Simulation summary

Within GFN1-xTB (tight binding), GeSi$_{2}$ in P3m1 is found to have an elastic tensor component C$_{44}$ of 37.43 GPa.
Within PBE+D3(BJ), palladium thiophosphate in P-3m1 is found to have a lattice constant a of 6.790 Å, a c of 7.257 Å, a density ρ of 3.654 g/cm³, an average nearest-neighbor distance of 2.111 Å, a min. P–1NN distance of 1.915 Å and a distance from phosphorus to the furthest atom in its first coordination sphere of 2.125 Å. Experiment gives it a = 6.836, c = 7.239 Å (diffraction).
Within DFT (r2SCAN), defect chalcopyrite cadmium indium telluride ([001] axis strained uniaxially by +1.6%) is found to have a cell volume per atom of 36.5 Å³/atom. When unstrained CdIn2Te4 (I-4) is measured, the volume is 34.10 Å³/atom (diffraction).
Within DFT (PBEsol), tin disulfide in Fd-3m ([110] axis strained uniaxially by -1%) (remark: doubtful) is found to have an ε$_{s}$ of 13.7. Experiment gives unstrained SnS2 (P-3m1) a static permittivity of 17.8 (in the basal plane, infrared reflectivity).
Within GFN1-xTB (tight binding), As$_{2}$AlB$_{3}$N$_{6}$ in P3m1 (under 2 GPa) is found to have a cell volume per atom of 10.1 Å³/atom.
Within HSE06@PBE, Sn2S3Se in P3m1 is found to have a computed bandgap of 1.18 eV.
tetragonal GdRh4Al2Ge4 in I-42m, #121 was studied in PBE+U, where its lattice constant a equals 6.609 Å and its c equals 8.992 Å.
TiSi$_{2}$O$_{6}$ in C222 was studied in DFT (PBE), where its density ρ equals 2.286 g/cm³, its average nearest-neighbor distance equals 1.658 Å, its lattice constant a equals 5.200 Å, its b lattice parameter equals 9.513 Å, its c equals 5.874 Å and its mean distance d$_{avg}$ of the 4 nearest atoms from the Ti site equals 1.815 Å.
Al$_{3}$ScN$_{4}$ in Pm-3m (+3% strain along the [110] axis, no transverse cell relaxation) was studied in DFT (PBEsol), where its average nearest-neighbor distance equals 2.094 Å, its min. Al–1NN distance equals 2.094 Å and its distance from aluminum to the furthest atom in its first coordination sphere equals 2.126 Å.
A two-dimensional crystal of Bi$_{5}$SbSeTe$_{8}$ (+0.75% uniaxial strain along the shortest lattice vector) was studied in DFT (PBEsol), where its computed bandgap equals 0.72 eV.
Within DFT (PBE), NiCoFeTi in P4mm (in the TiFeCoPt lattice) is found to have an average nearest-neighbor distance of 2.545 Å and a mean distance d$_{avg}$ of the 14 nearest atoms from the Ni site of 2.787 Å.
Within DFT (PBE), Ni$_{2}$CaP$_{2}$ in I4/mmm ([001] axis strained uniaxially by +2.4%) is found to have a cell volume per atom of 14.5 Å³/atom.
Within MACE-MPA-0 (machine-learned potential), AgNi in R-3m is found to have a cell volume per atom of 14.5 Å³/atom.
TaBiC$_{2}$ in R3m was studied in PBE+D3(BJ), where its density ρ equals 9.279 g/cm³, its average nearest-neighbor distance equals 2.121 Å, its lattice constant a equals 3.462 Å, its c equals 21.41 Å and its mean distance d$_{avg}$ of the 4 nearest atoms from the Ta site equals 2.061 Å.
Within PET-OMat-S (machine-learned potential), V2GeSn in P3m1 is found to have a lowest zone-center optical phonon frequency (negative if imaginary) of 142.5 1/cm.
cubic antiperovskite SnCa$_{3}$O (-1.5% (001) biaxial strain) was studied in DFT (PBEsol), where its strain energy equals 4.050 meV per atom and its mean in-plane stress σ$_{∥}$ (positive = tensile) equals -2.142 GPa.
Within DFT (PBE), Pb$_{2}$RbO$_{6}$I in Fm-3m is found to have a cell volume per atom of 17.0 Å³/atom.
monoclinic ZrO2 in P21/c (at 7.5 GPa) was studied in HSE06@PBE, where its computed minimum direct energy gap equals 6.077 eV. As measured, ZrO2 (monoclinic, P21/c) at ambient pressure has a smallest direct gap of 5.3 eV (electron energy loss spectroscopy).
In$_{4}$AsN$_{3}$ in P-43m was studied in DFT (PBEsol) (remark: without LO-TO splitting), where its maximum zone-center phonon frequency (no LO-TO splitting) equals 465 1/cm.
Mn$_{2}$PtCu in F-43m was studied in WC (remark: not the ground state; doubtful: it includes the strain energy of another functional's geometry), where its heat of formation equals 0.00 eV per atom.
Within optB88-vdW, Ti2CS in P63/mmc is found to have a heat of formation of -1.47 eV per atom.
Within DFT (LDA), fluorite-type ScH2 in Fm-3m is found to have a N(E) within ~0.2 eV of E$_{F}$ of 0.232 states/eV per atom and a Fermi velocity averaged over the Fermi surface of 5.657 10⁵ m/s.
ZrSnS3Se in P3m1 was studied in PBE+D3(BJ), where its computed bandgap equals 0.53 eV.
Within PBE+D3(BJ), MoW$_{3}$S$_{8}$ in Pmm2 (+1.6% (010) biaxial strain) is found to have a computed minimum direct energy gap of 1.462 eV. In the lab, Mo0.25W0.75S2 (alloy, P63/mmc) shows a band gap of 2.27 eV (1 layer, 300 K, scanning tunnelling spectroscopy).